In2AlGaB2N6 (P1), at 4.5 GPa by PBEsol (remark: without LO-TO splitting) → highest zone-center phonon 1294 cm⁻¹
WGe5C6 (C222) by r²SCAN (remark: without LO-TO splitting) → highest zone-center phonon 770 cm⁻¹
ZnCu$_2$GeS$_3$Te (Cm, No. 8), +1.5% shear deformation between [001] and [010] by HSE06 (remark: without LO-TO splitting) → highest zone-center phonon 369 cm⁻¹
AlSeH (P1) by MACE-MPA-0+D3(BJ) (machine-learned potential) (remark: without LO-TO splitting) → highest zone-center phonon 4107 cm⁻¹
Al$_3$NP$_2$ (P6$_3$mc, No. 186), at 2.5 GPa by r²SCAN (remark: without LO-TO splitting) → highest zone-center phonon 769 cm⁻¹
BiLi$_2$KS$_4$ (I$\bar{4}$2m, No. 121) by SevenNet-0 (machine-learned potential) (remark: without LO-TO splitting) → highest zone-center phonon 283 cm⁻¹
D019 SnNi$_3$, -0.8% equibiaxial strain in (10$\bar{1}$0) by PBEsol (remark: without LO-TO splitting) → highest zone-center phonon 284 cm⁻¹
TiSn$_2$S$_2$Se$_4$ (P$\bar{3}$m1, No. 164) by rVV10 (remark: without LO-TO splitting) → highest zone-center phonon 271 cm⁻¹
Al$_2$In$_2$N$_3$Sb (Pm, No. 6) by r²SCAN (remark: without LO-TO splitting) → highest zone-center phonon 710 cm⁻¹
ordered In$_{0.4}$Ga$_{0.6}$As$_{0.8}$Sb$_{0.2}$ (Cm, No. 8), lattice parameters set to In$_2$Al$_3$As$_4$Sb values by PBEsol (remark: without LO-TO splitting) → highest zone-center phonon 250 cm⁻¹
Sn$_3$S$_4$Se$_2$ (C2/m, No. 12), -3% strain applied along the [010] axis by HSE06+D3(BJ) (remark: without LO-TO splitting) → highest zone-center phonon 347 cm⁻¹
α-GeTe (R3m), +5.4% shear strain between [11-20] and [1-100] by PBEsol (remark: without LO-TO splitting) → highest zone-center phonon 124 cm⁻¹; vs expt.: unstrained GeTe (rhombohedral ferroelectric, R3m): highest zone-centre phonon 127 cm⁻¹ (Raman scattering)
Ba$_3$GeS$_4$O (R3m, No. 160) by MACE-MPA-0 (machine-learned potential) (remark: without LO-TO splitting) → highest zone-center phonon 640 cm⁻¹
TaBa$_2$RbO$_5$ (Immm, No. 71), -0.8% equibiaxial strain in (010) by r2SCAN+D3(BJ) (remark: without LO-TO splitting) → highest zone-center phonon 693 cm⁻¹
Ta$_3$P$_5$ (Cmcm, No. 63), +3% equibiaxial strain in (010) by PBEsol (remark: doubtful: it relaxed to a cell whose proportions differ from the given one's by over 8%; without LO-TO splitting) → highest zone-center phonon 454 cm⁻¹
ScRbTe$_2$ (R$\bar{3}$m, No. 166) by PBEsol (remark: without LO-TO splitting) → highest zone-center phonon 236 cm⁻¹
CuO (P4$_2$/mmc, No. 131) by vdW-DF-cx (remark: without LO-TO splitting) → highest zone-center phonon 536 cm⁻¹; vs expt.: CuO (monoclinic (tenorite), C2/c): highest zone-centre phonon 625 cm⁻¹ (powder, 300 K, Raman spectroscopy)
Cu$_2$PdLa (R3m, No. 160) by HSE06 (remark: without LO-TO splitting) → highest zone-center phonon 201 cm⁻¹
ordered Sc$_{0.5}$Al$_{0.5}$N (R$\bar{3}$m, No. 166), at 10 GPa by PBEsol (remark: without LO-TO splitting) → highest zone-center phonon 714 cm⁻¹
Sn$_2$ScMg (P4/mmm, No. 123) by HISS (remark: without LO-TO splitting) → highest zone-center phonon 225 cm⁻¹
RaS$_2$ (C2/c, No. 15), +0.8% equibiaxial strain in (001) by HSE06 (remark: without LO-TO splitting) → highest zone-center phonon 492 cm⁻¹
Pd3Ga (Pm-3m) by LDA (remark: without LO-TO splitting) → highest zone-center phonon 236 cm⁻¹
ordered In$_{0.5}$Ga$_{0.25}$Al$_{0.25}$P (Pm, No. 6), -2% strain applied along the [010] axis by PET-OMAD-S (machine-learned potential) (remark: without LO-TO splitting) → highest zone-center phonon 412 cm⁻¹
CoB (Pnma, No. 62), (001) biaxial strain, ε$_∥$ = +1.6%, ε$_⊥$ = 0 by MACE-MPA-0 (machine-learned potential) (remark: without LO-TO splitting) → highest zone-center phonon 610 cm⁻¹